Calculated properties

When In3P2Sb (P3m1) is calculated with revPBE+D3(BJ), the lowest optical phonon at the zone centre (negative if imaginary) is 30.57 cm⁻¹.
We ran GFN1-xTB (tight binding) on trigonal ordered Ge0.875Si0.125C (P3m1, No. 156) (ε_biax = +1.6% in the (0001) plane, all other strains zero) and found that its density of states within about 0.4 eV of the Fermi level is 0.210 states/eV per atom, its energy relative to the unstrained cell is 4.988 meV/atom and its mean in-plane stress, positive in tension is 3.475 GPa.
We ran PBEsol on trigonal ordered Ga0.5Al0.5As (P3m1, No. 156) (under biaxial strain of +1.2% in the (0001) plane) and found that its computed band gap is 0.9 eV.
When monoclinic ordered Cd0.5Zn0.5S (Cm, No. 8) is calculated with PBEsol, the lattice constant a is 14.58 Å, the lattice constant b is 3.935 Å, the lattice constant c is 6.882 Å, the density is 4.588 g/cm³, the mean distance to the nearest neighbour is 2.374 Å and the β of the conventional cell is 117.5 °.
When rock-salt InN (Fm-3m) is calculated with LDA, the energy relative to the wurtzite structure is 161.7 meV/atom.
When KI3 (I4/mmm) (on the lattice of RbI3) is calculated with LDA (remark: doubtful: it relaxed to a cell whose proportions differ from the given one's by over 8%), the density of states within about 0.2 eV of the Fermi level is 0.793 states/eV per atom.
We ran PBEsol on tetragonal Pb3 Pt1 S7 Zr1 (I4mm, No. 107) and found that its volume is 23 Å³/atom.
We ran vdW-DF-C09 on Sn2Pt3Se10 (P-3m1) and found that its density of states within about 0.4 eV of the Fermi level is 0.195 states/eV per atom.
When orthorhombic ordered Si0.5Sn0.5 (Pmma, No. 51) is calculated with LDA, the bulk modulus is 63 GPa.
When tetragonal Al2 O6 Pb1 Ti1 (I-42m, No. 121) is calculated with PBEsol, the computed smallest direct gap is 1.341 eV.
We ran PET-MAD-S 1.6 (machine-learned potential) on trigonal Br6 Cs2 Ti1 W1 (P-3m1, No. 164) and found that its lowest optical phonon at the zone centre (negative if imaginary) is -214.8 cm⁻¹.
We ran LDA on tetragonal ordered W0.75Mo0.25O3 (P4/mmm, No. 123) (remark: doubtful: it includes the strain energy of another functional's geometry) and found that its formation energy is -2.4 eV/atom.
We ran PBE+D4 on cubic Cs2 I6 Li1 Sb1 (Fm-3m, No. 225) (ε_biax = +1.5% in the (001) plane, all other strains zero) (remark: doubtful) and found that its hole mass (harmonic mean over directions) is 0.944 m_e.
We ran rSCAN on rhombohedral Ba3 O6 W1 (R-3, No. 148) (remark: doubtful: it includes the strain energy of another functional's geometry) and found that its formation energy is -2.8 eV/atom.
We ran r2SCAN on trigonal Br5 Cl1 Fe1 Ni2 (P3m1, No. 156) and found that its magnetic moment is 0.9 μB/atom.
When trigonal La1 O6 Sc3 (P3m1, No. 156) is calculated with PBEsol, the density is 5.068 g/cm³, the mean distance to the nearest neighbour is 2.159 Å, the lattice constant a is 3.526 Å, the lattice constant c is 11.26 Å and the mean distance from the Sc site to its first shell of neighbours is 2.145 Å.
When wurtzite CdSe (P63mc) is calculated with PBE, the elastic constant C33 is 72.90 GPa, the elastic constant C44 is 12.82 GPa, the Poisson's ratio (Hill average) is 0.352, the longitudinal speed of sound in a polycrystal is 3.477 km/s, the transverse speed of sound in a polycrystal is 1.663 km/s and the elastic Debye temperature is 179.3 K. In the lab, it shows a C33 of 83.55 GPa (hexagonal, single crystal, 298 K), a C44 of 13.2 GPa, a Poisson's ratio of 0.37, a longitudinal speed of sound of 3.68 km/s (polycrystal, 295 K, ultrasonic pulse-echo), a transverse speed of sound of 1.59 km/s and a Debye temperature of 181 K.
When cubic Ca1 F2 (Fm-3m, No. 225) (+3% [001] uniaxial strain, lateral dimensions fixed) is calculated with PBEsol, the energy relative to the unstrained cell is 5.026 meV/atom and the uniaxial stress, positive in tension is 4.686 GPa.
When AlN (Fm-3m) (+0.8% biaxial strain in the (111) plane) is calculated with GW (G0W0 from PBE), the computed smallest direct gap is 6.966 eV. In the lab, AlN (F-43m) shows a smallest direct gap of 5.93 eV (film, spectroscopic ellipsometry).
We ran PBE+U on orthorhombic Al1 Ga1 Ni1 O4 (Imma, No. 74) and found that its magnetic moment is 0.0 μB/atom.
When monoclinic Al2 Ga2 Ge1 O8 (Cm, No. 8) is calculated with PBEsol, the volume is 10 Å³/atom.
When rhombohedral Co1 Cs2 F6 Li1 (R-3m, No. 166) (under biaxial strain of -1% in the (0001) plane) is calculated with PBEsol, the volume is 15 Å³/atom.
We ran PET-OMat-S (machine-learned potential) on monoclinic ordered VGe0.25Si1.75 (C2, No. 5) and found that its formation energy is -0.4 eV/atom.
We ran PBE on monoclinic Al2 Ga2 N5 Sc1 (Cm, No. 8) and found that its volume is 10 Å³/atom.
We ran PBEsol on hexagonal Al2 Co1 Zr6 (P-62m, No. 189) (remark: doubtful: the k-mesh, or the interpolation on it, may be too coarse) and found that its density of states within about 0.2 eV of the Fermi level is 1.149 states/eV per atom.
We ran r2SCAN on orthorhombic C2 Ge2 Pb1 Zr3 (Cmm2, No. 35) and found that its volume is 22 Å³/atom.
We ran r2SCAN on orthorhombic Cd2 Ge2 Se1 Te3 (Pmmm, No. 47) and found that its formation energy is -0.2 eV/atom.
When orthorhombic B2 Mn1 Ta1 (Amm2, No. 38) (ε_biax = +1.5% in the (010) plane, all other strains zero) is calculated with vdW-DF-C09, the magnetic moment is 0.4 μB/atom.
When tetragonal Cr3 Re1 (P4/mmm, No. 123) is calculated with PET-OMat-S (machine-learned potential), the shear modulus (Hill average) is 123.6 GPa, the Young's modulus (Hill average) is 318.6 GPa, the elastic constant C11 is 413.2 GPa, the elastic constant C12 is 175.3 GPa, the elastic constant C13 is 163.3 GPa and the elastic constant C33 is 440.5 GPa.
We ran PBEsol on EuHfO2S (P4/mmm) and found that its volume is 17 Å³/atom.
When HfTi5C3N3 (Cm) is calculated with PET-OMAD-S (machine-learned potential), the volume is 10 Å³/atom.
We ran LDA+U on orthorhombic Nb1 O10 Ta1 V2 (Amm2, No. 38) (under biaxial strain of +3% in the (001) plane) (remark: doubtful) and found that its hole mass (harmonic mean over directions) is 2.472 m_e.